Simulation summary

r2SCANh predicts that triclinic NiTa<sub>2</sub>Br<sub>12</sub> (P-1, triclinic) has a calculated band gap of 2.34 eV. DFT-r2SCAN gives orthorhombic TaCoNi (Cmcm, orthorhombic) a formation energy of -0.19 eV per atom. DFT-PBEsol gives Hf2Zr2N3 (R3m) (-0.8% uniaxial strain along [0001]) a volume of 13.2 Å³ per atom. DFT (LDA) gives tetragonal Ti<sub>5</sub>Te<sub>4</sub> (I4/m, tetragonal) a density of states within about 0.2 eV of the Fermi level of 0.708 states/eV per atom. DFT (LDA) predicts that monoclinic C<sub>6</sub>H<sub>4</sub>BBrO<sub>2</sub> (C2/c, monoclinic) has a calculated band gap of 3.65 eV. r2SCAN+D3(BJ) gives trigonal TiSnTaSe<sub>6</sub> (P3m1, trigonal) a formation energy of -0.85 eV per atom. PET-MAD-S 1.6+D3(BJ) (machine-learned potential) gives LiClF6 (R-3) a shear modulus (Hill average) of 8.61 GPa, a Young's modulus (Hill average) of 22.13 GPa, an elastic constant C11 of 21.25 GPa, an elastic constant C12 of 8.23 GPa, an elastic constant C13 of 11.32 GPa and an elastic constant C33 of 73.62 GPa. v2-sregTM gives orthorhombic Fe<sub>2</sub>TlTe<sub>3</sub> (Cmcm, orthorhombic) a magnetic moment of 0.73 μB per atom. SCAN+rVV10 predicts that Mn3NiAl4 (Pmmm) has a density of states within about 0.4 eV of the Fermi level of 0.445 states/eV per atom, a spin polarisation near the Fermi level of -22.01 % and a largest spin moment on one atom of 3.244 μB. DFT-r2SCAN predicts that PdAu5Zn4 (Cmmm) (on the lattice of PdAu5Cu4) has a bulk modulus of 189 GPa. DFT-PBEsol predicts that orthorhombic Sc<sub>8</sub>AlInBi<sub>2</sub>N<sub>4</sub> (Imm2, orthorhombic) (+3% equibiaxial strain in (001)) has a volume of 17.5 Å³ per atom. HSEsol predicts that InGa3P4 (P3m1) (-2% biaxial strain in the (10-10) plane) has a calculated smallest direct gap of 1.440 eV. DFT-PBEsol predicts that triclinic SrCaPb<sub>4</sub>O<sub>10</sub> (P1, triclinic) has a volume of 15.1 Å³ per atom. DFT-PBEsol gives hexagonal GeAs<sub>2</sub>O<sub>7</sub> (P6<sub>3</sub>/m, hexagonal) (same cell size and shape as SiAs<sub>2</sub>O<sub>7</sub>) (remark: doubtful) a hole mass (harmonic mean over directions) of 3.045 m_e. r2SCAN+D3(BJ) predicts that C2H7ClN4O5 (P21/c) (at 6 GPa) has a longest distance from H to its first shell of neighbours of 1.025 Å and a change in volume of -15.54 %. PBEsol+DMFT gives hexagonal Co<sub>6</sub>BPb<sub>2</sub> (P-62m, hexagonal) a largest lasting moment of a d shell in the paramagnet of 0.713 μB, a largest instantaneous moment of a d shell of 1.531 μB and a mass enhancement of the quasiparticles of 2.200. PET-MAD-S 1.6 (machine-learned potential) predicts that tetragonal BaLiSeF (P4/nmm, tetragonal) has an elastic constant C44 of 31.19 GPa, a Poisson's ratio (Hill average) of 0.246, a longitudinal speed of sound in a polycrystal of 4.058 km/s, a transverse speed of sound in a polycrystal of 2.356 km/s and an elastic Debye temperature of 279.3 K. PET-OMAD-S (machine-learned potential) predicts that cubic Cs<sub>2</sub>NaZnF<sub>6</sub> (Fm-3m, cubic) (+1% (111) biaxial strain, out-of-plane dimension fixed) has an energy relative to the unstrained cell of 0.857 meV/atom and a mean in-plane stress, positive in tension of 0.844 GPa. rVV10 gives monoclinic Ni<sub>2</sub>CuTe<sub>6</sub> (C2/m, monoclinic) a volume of 24.3 Å³ per atom. PET-OMat-S+D3(BJ) (machine-learned potential) gives Li2LaSbTe3S (Pm) (remark: without LO-TO splitting) a highest zone-center phonon of 309 cm⁻¹. SevenNet-0+D3(BJ) (machine-learned potential) gives monoclinic Si<sub>2</sub>HCl<sub>5</sub> (P2<sub>1</sub>/c, monoclinic) (+3.6% uniaxial deformation along [001]) a volume of 26.9 Å³ per atom. r2SCAN+rVV10 predicts that monoclinic RhMnNi<sub>2</sub>Se<sub>8</sub> (C2/m, monoclinic) (under 4 GPa pressure) (remark: not the ground state) has a magnetic moment of 0.23 μB per atom. DFT-r2SCAN predicts that monoclinic Zr<sub>4</sub>AsSe<sub>5</sub> (C2/m, monoclinic) (+1.2% equibiaxial strain in (001)) has a density of states within about 0.2 eV of the Fermi level of 0.399 states/eV per atom, an energy relative to the unstrained cell of 3.202 meV/atom and a mean in-plane stress, positive in tension of 1.755 GPa. DFT-PBEsol gives monoclinic MnNi<sub>2</sub> (P2<sub>1</sub>/m, monoclinic) (+1.5% uniaxial deformation along [100]) a magnetic moment of 0.00 μB per atom. rVV10 predicts that monoclinic SrPbSCl<sub>2</sub> (P2/m, monoclinic) (same cell size and shape as SrCaSCl<sub>2</sub>) has an electron effective mass of 0.51 electron masses. rev-vdW-DF2 gives triclinic SnTeS<sub>4</sub> (P-1, triclinic) (-0.5% equibiaxial strain in (100)) a calculated smallest direct gap of 0.769 eV. r2SCAN+rVV10 gives VPt2S6 (P-3m1) a formation energy of -0.68 eV per atom. DFT-PBEsol gives monoclinic CrPt<sub>5</sub> (Pm, monoclinic) a magnetic moment of 0.00 μB per atom. DFT-PBEsol predicts that tetragonal TaAg<sub>2</sub>Cu (P4/mmm, tetragonal) has a density of states within about 0.2 eV of the Fermi level of 0.543 states/eV per atom and a mean Fermi velocity of 5.478 10⁵ m/s. PET-OMAD-S (machine-learned potential) gives cubic LaZn<sub>5</sub> (F-43m, cubic) a formation energy of -0.08 eV per atom. Experimentally, LaZn5 (P6/mmm) has a formation enthalpy of -188.4 kJ/mol (powder, 298 K, solution calorimetry in liquid tin). r2SCANh+SOC gives trigonal CaSn<sub>2</sub>S<sub>3</sub> (P-3m1, trigonal) a calculated smallest direct gap of 0.996 eV and a median energy of the optical transitions of 4.031 eV. DFT-PBEsol predicts that orthorhombic OsTl<sub>2</sub> (Fddd, orthorhombic) has a calculated band gap of 0.00 eV.